First-principles data

When a V_Se^{0} center in ordered CdTe0.75Se0.25 (Pmm2) (selenium chemical potential at its upper limit) is calculated with r²SCAN+rVV10, the formation energy is 2.96 eV. We ran DFT-r2SCAN on the (110) surface of B1 Lu1 Rh3 (Pm-3m) (terminated by 2 Rh over LuRhB) and found that its work function is 4.15 eV. When the (001) surface of BiTaO4 (P-1) (ending in O over Bi, O, O, Ta and O) is calculated with DFT-r2SCAN, the isotropic surface stress f (tensile positive) is 1.1 N/m. When the (010) surface of Ba1 Cu2 Se4 Sn1 (Ama2) (terminated by Se over Sn, from the bulk band edges) is calculated with r²SCAN+rVV10, the ionization potential is 5.30 eV. We ran DFT-HSE06 on Be_In–V_In in cubic InP (F-43m) (remark: Be_In–v_In can rearrange into a lower defect; v_In can rearrange into a lower defect) and found that its binding energy of the complex (Fermi energy at the conduction band edge, positive = bound) is -0.70 eV. We ran DFT-HSE06 on B_Al–C_N in wurtzite AlN (P6_3mc) and found that its binding energy of the complex (Fermi energy at mid-gap, positive = bound) is 0.47 eV, its binding energy of the complex (Fermi energy at the conduction band edge, positive = bound) is 0.47 eV and its binding energy of the complex (neutral defects, positive = bound) is 0.78 eV. When the (001) surface of Ag1 Cu1 Sn1 Te3 (P2_1/m) (terminated by AgTe2 over Sn) is calculated with r²SCAN+rVV10, the work function is 4.59 eV. We ran r²SCAN with HSE06 band edges on a V_Ti center in Cu1 Na1 S3 Ti1 (Pnma) (under the most favorable growth conditions for the defect) (remark: further charges may be stable) and found that its midgap formation energy is 1.45 eV. We ran DFT-r2SCAN on Mn and Si on each other's sites in ZrMnSi2 (Immm) (charge: 0) and found that its ΔE for site exchange of a nearby atom pair is 2.13 eV. When the (100) surface of Al4 O7 Sr1 (Pmn2_1) (terminated by half a plane of SrO over Al, from the bulk band edges) is calculated with DFT-HSE06, the ionization potential is 7.34 eV. We ran r²SCAN+rVV10 with HSE06 band edges on F on S's site in YGaS3 (Ama2) (site 4b at 0.25 0.39 0.71) and found that its unpaired electron number in the q = +1 state is 0.00, its unpaired electron number in the q = 0 state is 1 and its unpaired electron number in the q = -1 state is 0.00. We ran DFT-r2SCAN on the (100) surface of O29 V12 (C2/m) (terminated by half a plane of O over O and O) and found that its local magnetic moment of the topmost V atoms is 0.01 μ_B. We ran DFT-HSE06 on N on O's site in Y4Al2O9 (P21/c) (site 4e at 0.43 0.24 0.62) and found that its charge-state transition level (+2/+3) referenced to the VBM is 1.22 eV, its charge-state transition level (+2/+3) under the CBM is 4.82 eV, its charge-state transition level (-1/0) referenced to the VBM is 2.32 eV and its charge-state transition level (-1/0) under the CBM is 3.72 eV. When the (111) surface of Li2 Pt1 Sb1 (F-43m) (terminated by Li over Sb) is calculated with DFT-r2SCAN, the work function is 2.86 eV. We ran r²SCAN+rVV10 on C1 Nb2 Se2 (P-3m1) and found that its heat of formation is -0.92 eV/atom. When a V_Se center in ordered Mg0.5Zn0.5Se (Pna2_1) (Wyckoff position 4a (0.09, 0.13, 0.38)) is calculated with r²SCAN+rVV10 with HSE06 band edges, the ZPL of the conduction-band-to-defect transition (initial charge state +1) is 1.82 eV, the relaxation energy for electron capture in charge state +1 is 1.38 eV, the average vibrational quantum for electron capture by a centre of charge +1 is 14 meV, the lower bound on the Huang–Rhys factor S for electron capture in charge state +1 is 101.5 and the classical nonradiative multiphonon (NMP) barrier for electron capture in charge state +1 is 0.04 eV. When Al on Zr's site next to Ga on Hf's site in HfZrO4 (Pc) (an ordered alloy) is calculated with DFT-HSE06 (remark: the host may rearrange around Al_Zr–Ga_Hf(+1); shallow levels aren't counted), the max. stable charge state is 1 e. We ran DFT-HSE06 on the (210) surface of Ga1 Li1 O4 Si1 (Pna2_1) (terminated by O over GaO, from the bulk band edges) and found that its ionization potential is 8.43 eV. When the (110) surface of Al20 Cr2 La1 (Fd-3m) (terminated by 5 Al over 2 Al) is calculated with DFT-r2SCAN, the work function is 4.23 eV. We ran DFT-r2SCAN on the (10-2) surface of K6 O7 Ti2 (P2_1/c) (terminated by KO over K) and found that its occupied surface-state energy referenced to the valence band top is 0.16 eV and its isotropic surface stress f (tensile positive) is 0.4 N/m. When the (10-11) surface of Sc1 Te1 (P6_3/mmc) (terminated by half a plane of Te over Te and Sc) is calculated with DFT-r2SCAN, the work function is 3.74 eV. When a vanadium atom occupying a zirconium lattice site in Se8 Sn2 Zr3 (C2/m) (4h site at (0, 0.26, 0.5), under the most favorable growth conditions for the defect) is calculated with r²SCAN+rVV10 with HSE06 band edges (remark: further charges may be stable), the formation energy at the VBM for charge state +1 is 0.74 eV, the formation energy at the VBM for charge state 0 is 0.70 eV, the formation energy at the VBM for charge state -1 is 0.79 eV and the formation energy at the VBM for charge state -2 is 1.29 eV. We ran DFT-HSE06 on the (210) surface of Al1 Ba1 Ga1 Se4 (P4/nbm) (terminated by BaSe (out of BaGaAlSe2) over Se, GaAlSe (out of BaGaAlSe2) and Se, from the bulk band edges) and found that its ionization potential is 5.11 eV. When Ge_Y–H_i in cubic Y2O3 (Ia-3) is calculated with DFT-r2SCAN, the metastable charge-state transition level (+1/+2) referenced to the VBM is 2.99 eV, the metastable charge-state transition level (0/+1) referenced to the VBM is 1.99 eV, the metastable charge-state transition level (-1/0) referenced to the VBM is 3.90 eV, the metastable charge-state transition level (-2/-1) referenced to the VBM is 2.69 eV and the metastable charge-state transition level (-3/-2) referenced to the VBM is 4.71 eV. When the (100) surface of LaRhSn2 (Cmcm) (ending in LaRhSn2 over LaRhSn2) is calculated with DFT-r2SCAN, the surface energy per unit area is 1.11 J/m^2. We ran r²SCAN with HSE06 band edges on an O_i center in Bi2 O9 Se3 (P2_1/c) (under the most favorable growth conditions for the defect) (remark: further charges may be stable) and found that its formation energy at the VBM for charge state 0 is 1.28 eV, its formation energy at the VBM for charge state -1 is 4.70 eV and its formation energy at the VBM for charge state -2 is 6.65 eV. In experiments on CuRe2O8 (C2/m), the saturation moment per atom is 0.09091 μB (powder, 2 K, VSM M-H curve to 9 T). We ran r²SCAN+rVV10 on CuRe2O8 (P-1) and found that its magnetic moment is 0.09 Bohr magnetons per atom. We ran r²SCAN with HSE06 band edges on a Ca_V center in Ca2 Cl1 O4 V1 (Pbcm) and found that its charge-state transition level (+2/+3) referenced to the VBM is 0.95 eV, its charge-state transition level (+2/+3) under the CBM is 3.98 eV, its charge-state transition level (+1/+2) referenced to the VBM is 1.40 eV, its charge-state transition level (+1/+2) under the CBM is 3.53 eV, its charge-state transition level (0/+1) referenced to the VBM is 1.66 eV and its charge-state transition level (0/+1) under the CBM is 3.27 eV. We ran r²SCAN+rVV10 on the (111) surface of GeAsTe2 (Pmmm) (ending in half a plane of AsTe over GeTe) and found that its Δz of surface As (positive away from the slab center) is -0.42 Å and its Δz of surface Te (positive away from the slab center) is -0.04 Å. When the (101) surface of BaLa2MnS5 (I4/mcm) (ending in half a plane of S over S and La) is calculated with DFT-r2SCAN, the Δz of surface S (positive away from the slab center) is -0.02 Å. When a C_O center in O5 Se2 Zn1 (Pbcn) (4c site (0, 0.43, 0.25)) is calculated with r²SCAN with HSE06 band edges (remark: further charges may be stable), the ZPL of the conduction-band-to-defect transition (initial charge state -1) is 2.25 eV, the relaxation energy for electron capture in charge state -1 is 1.19 eV, the average vibrational quantum for electron capture by a centre of charge -1 is 44 meV, the lower bound on the Huang–Rhys factor S for electron capture in charge state -1 is 27.1, the classical nonradiative multiphonon (NMP) barrier for electron capture in charge state -1 is 0.24 eV and the emission peak energy for radiative electron capture in charge state -1 is 1.06 eV. We ran DFT-r2SCAN on the (112) surface of Ag2 Be1 S4 Si1 (I-4) (terminated by half a plane of S over Ag2BeSi, from the bulk band edges) and found that its ionization potential is 6.02 eV.